{"formula": "Sr2Y3Pd9P7", "sg": "P-6, No. 174", "xc": "r²SCAN+rVV10", "net moment [μB per atom]": 0.00}
{"formula": "Zn8P2SeS3Br2", "sg": "P-4, No. 81", "xc": "derived from HSE06, and from the study of doping limits (r²SCAN, against HSE06's band edges)", "span between the two doping limits [eV]": 0.55}
{"formula": "Al3F11", "sg": "I4_1/amd, No. 141", "xc": "r2SCAN", "energy of formation [eV per atom]": -3.32}
{"formula": "Ca3Ir4Ge13", "sg": "Pm-3n", "xc": "r2SCAN", "density [g/cm³]": 8.24, "energy above competing phases [meV/atom]": 35, "cohesive energy [eV/atom]": 4.68, "states at Fermi level [per eV per atom]": 0.35}
{"formula": "In17RuMo2SbO36", "sg": "P1, No. 1", "xc": "r2SCAN", "shear modulus [GPa]": 69, "Young's modulus [GPa]": 182}
{"formula": "V2Si3As", "sg": "P4/nmm", "case": "(001) surface", "xc": "r2SCAN", "work function [eV]": 4.57}
{"formula": "Na3CuGa4Si8O24", "sg": "P2, No. 3", "xc": "r2SCAN", "volume [Å³ per atom]": 10.4}
{"formula": "GeSi2", "sg": "C2221", "xc": "r²SCAN+rVV10", "shear modulus [GPa]": 49, "Young's modulus [GPa]": 121}
{"formula": "Ba3Ni2PtO9", "sg": "P63/mmc", "xc": "r²SCAN+U", "mean surface energy of the equilibrium shape [J/m²]": 0.83, "share of the equilibrium shape on its main form of face [%]": 71, "flatness of the equilibrium shape": 1, "elongation of the equilibrium shape": 3.21, "formation energy of a 5 nm particle [eV per atom]": -1.739}
{"formula": "Sr3Th6Sn2Bi3Sb4", "sg": "P31m, No. 157", "xc": "r²SCAN+rVV10", "shear modulus [GPa]": 33, "Young's modulus [GPa]": 83}
{"formula": "YSI", "sg": "R3m", "xc": "HSE06+D3", "computed least direct gap [eV]": 4.27, "computed band gap with spin-orbit coupling [eV]": 3.41, "density [g/cm³]": 4.48, "energy above competing phases [meV/atom]": 88, "measured": "YSI (hexagonal): density 4.03 g/cm³ (X-ray density)"}
{"formula": "BaZn2As2", "sg": "P-3m1", "xc": "r²SCAN+rVV10", "energy of formation [eV per atom]": -0.80}
{"formula": "Sr7PbO8", "sg": "Fm-3m, No. 225", "xc": "r2SCAN", "shear modulus [GPa]": 57, "Young's modulus [GPa]": 142}
{"formula": "Ni2ZnGe3", "sg": "R-3m", "case": "(0001) surface, no spin", "xc": "r2SCAN", "surface energy [J/m²]": 0.77}
{"formula": "W2FeNiB2", "sg": "Pmn2_1, No. 31", "xc": "r2SCAN", "shear modulus [GPa]": 183, "Young's modulus [GPa]": 458}
{"formula": "ThScBi(112) slab", "sg": "I4/mmm, No. 139", "xc": "r²SCAN+rVV10", "work function [eV]": 3.33}
{"formula": "Sc4Co7Ge(0001) slab", "sg": "P-3m1, No. 164", "xc": "r2SCAN", "work function [eV]": 3.32}
{"formula": "Cu2BeGeS4(110) slab", "sg": "I-42m, No. 121", "xc": "r2SCAN", "remark": "may be polar", "surface energy [J/m²]": 0.58}
{"formula": "SbOCl", "sg": "Pnma, No. 62", "xc": "r²SCAN+D4", "energy of formation [eV per atom]": -1.30, "measured": "SbOCl (P21/c): formation enthalpy -374 kJ/mol, or -1.292 eV per atom"}
{"formula": "TbNiGa4", "sg": "Cmcm", "case": "(112) surface, no spin", "xc": "r2SCAN", "work function [eV]": 4.22}
{"formula": "bismutocolumbite (BiNbO4)", "xc": "PBEsol", "energy of formation [eV per atom]": -2.17}
{"formula": "BeSiP2", "sg": "R32, No. 155", "xc": "HSE06", "volume [Å³ per atom]": 20.7}
{"formula": "BeSi4O9", "sg": "C2, No. 5", "xc": "a search for surface states (r²SCAN)", "remark": "may differ on a face or cut of like energy", "computed semilocal surface band gap [eV]": 5.71}
{"formula": "Cs2MgGeTe2Se2", "sg": "C2/c, No. 15", "xc": "HSE06+D3", "computed least direct gap [eV]": 2.32, "computed band gap with spin-orbit coupling [eV]": 2.11, "density [g/cm³]": 4.55, "energy above competing phases [meV/atom]": 38}
{"formula": "BaCd4Al12S21", "sg": "Fmm2", "xc": "r²SCAN+rVV10", "bulk modulus [GPa]": 40}
{"formula": "MnFeCo2Si6", "sg": "Immm", "xc": "r2SCAN", "largest atomic moment [μB]": 1.31, "magnetisation [T]": 0.00, "size of the spin polarisation at Fermi level [%]": 0.00, "lead of parallel spins over the best other order [meV per magnetic atom]": -16}
{"formula": "K2Ba4Ni5TeO18", "sg": "P-3m1, No. 164", "xc": "r²SCAN+U", "density [g/cm³]": 5.42, "energy above competing phases [meV/atom]": 43}
{"formula": "CrB-type YCo", "sg": "Cmcm", "xc": "r2SCAN", "energy of formation [eV per atom]": -0.10}
{"formula": "Ni11Fe2O14(12-2) slab", "sg": "P-1, No. 2", "xc": "r2SCAN", "surface energy [J/m²]": 1.07}
{"formula": "LiAlW2N4", "sg": "Pnnm, No. 58", "xc": "DD-r²SCANH with spin-orbit coupling", "computed band gap [eV]": 1.34}
{"formula": "YBi7W2Te2O24", "sg": "P1, No. 1", "xc": "r²SCAN+U", "remark": "the crystal is unstable", "energy to give off O2 [eV per molecule]": -3.07}
{"formula": "TiTa2", "sg": "P4_2/mnm, No. 136", "xc": "r2SCAN", "shear modulus [GPa]": 40, "Young's modulus [GPa]": 112}